Calculated properties

Q: What does DFT-HSE06 give for Nb₃AsN (space group Pm3̄m, No. 221)?
A: The theoretical bandgap is 0.00 eV.

Task: estimate the DFT-r2SCAN result for ZrCu₄S₄ (space group I4̄2m, No. 121) (+1.6% biaxial strain in the (110) plane).
Answer: volume 18.7 Å³/atom

Q: What does DFT-HSE06 give for YHOSe (space group P2₁/m, No. 11)?
A: The theoretical lowest direct bandgap is 3.777 eV.

Q: What does TPSS give for SnLi₂SSe₂ (space group Imm2, No. 44) (remark: doubtful: it includes the strain energy of another functional's geometry)?
A: The formation energy per atom is -0.89 eV/atom.

Q: What does DFT-PBEsol give for 2H-zinc(II) sulfide (remark: without LO-TO splitting)?
A: The maximum zone-center phonon frequency (no LO-TO splitting) is 337 cm^-1.
Experimentally, ZnS (F-43m) has a highest zone-centre phonon of 276.9 cm⁻¹ (inelastic neutron scattering at room temperature).

Task: estimate the GW (G₀W₀@HSE06) result for sodium diselenide (space group P1̄, No. 2).
Answer: theoretical bandgap 3.20 eV

Task: estimate the DFT-PBEsol result for hexagonal-diamond Ge (space group P63/mmc) (+4.5% shear strain between [0001] and [11-20]).
Answer: total energy per atom referenced to zero strain 5.501 meV atom⁻¹ and shear stress σs 1.701 GPa

Q: What does DFT-HSE06 give for InNb₃ (space group P4/mmm, No. 123)?
A: The volume is 18.7 Å³/atom.
Experiment gives InNb3 (Pm-3n) a volume of 18.64 Å³/atom (diffraction).

Q: What does DFT-HSE06 give for Ba2OS (space group R-3m)?
A: The volume is 26.4 Å³/atom.

Q: What does DFT-r2SCAN give for ordered Ta₀.₅Nb₀.₅Pd (space group P4/mmm, No. 123)?
A: The ρλ figure of merit for c-axis transport is 7.162 10⁻¹⁶ Ω m².

Task: estimate the HSE06+D3(BJ) result for BiSbSe₂Te (space group P2₁/m, No. 11).
Answer: K0 41 GPa
In experiments on BiSbSe2Te (alloy, R-3m), the bulk modulus is 46.5 GPa (high-pressure X-ray diffraction).

Q: What does DD-r²SCANH give for In₃TeS₂ (space group C2/m, No. 12)?
A: The theoretical bandgap is 1.85 eV.

Q: What does DFT-HSE06 give for ZnAgCdPt (space group P4mm, No. 99) (remark: doubtful: it relaxed to a cell whose proportions differ from the given one's by over 8%; without LO-TO splitting)?
A: The maximum zone-center phonon frequency (no LO-TO splitting) is 176 cm^-1.

Q: What does DFT-r2SCAN give for RuWTa (space group Amm2, No. 38)?
A: The volume is 15.8 Å³/atom.

Task: estimate the PET-OMat-S (machine-learned potential) result for HfSc₂N₂ (space group Immm, No. 71).
Answer: formation energy per atom -1.57 eV/atom

Task: estimate the HISS+SOC result for KRhSe2 (space group R3m).
Answer: volume 22.7 Å³/atom

Task: estimate the WC result for Mg2IrAl3 (space group P63/mmc).
Answer: theoretical bandgap 0.00 eV

Task: estimate the DFT-PBEsol result for Lu₂MgGeO₆ (space group R3, No. 146).
Answer: conduction-band effective mass 0.41 m₀

Q: What does AM05 give for RbTlS (space group R3m)?
A: The average high-frequency dielectric constant is 5.463 and the n∞ (orientational average) is 2.337.

Task: estimate the LMBJ result for lithium metazirconate (space group C2/c, No. 15).
Answer: theoretical bandgap 5.83 eV
In the lab, it shows a smallest direct gap of 5.5 eV (powder, UV-vis diffuse reflectance).

Task: estimate the DFT-r2SCAN result for Sr2NiAl (space group R3m) (remark: without LO-TO splitting).
Answer: maximum zone-center phonon frequency (no LO-TO splitting) 282 cm^-1

Task: estimate the DFT-r2SCAN result for Pb₃Sn₂Si₃ (space group Cmm2, No. 35) (+0.5% biaxial strain in the (001) plane).
Answer: longest Si–neighbour distance in the first coordination sphere 2.726 Å and strain perpendicular to the (001) plane -0.539 %

Q: What does DFT-r2SCAN give for CuNb₃ (space group Cmmm, No. 65)?
A: The electronic DOS in a window of about ±0.2 eV centered on the Fermi energy is 0.762 states/eV per atom, the mean Fermi velocity ⟨vF⟩ is 4.447 10⁵ m/s, the GH is 48.30 GPa, the Young's modulus (Voigt–Reuss–Hill average) is 132.3 GPa, the polycrystalline Poisson's ratio ν (Hill average) is 0.370 and the longitudinal sound speed in the polycrystalline material is 5.208 km/s.

Task: estimate the DFT-r2SCAN result for D022 titanium trialuminide (remark: without LO-TO splitting).
Answer: maximum zone-center phonon frequency (no LO-TO splitting) 362 cm^-1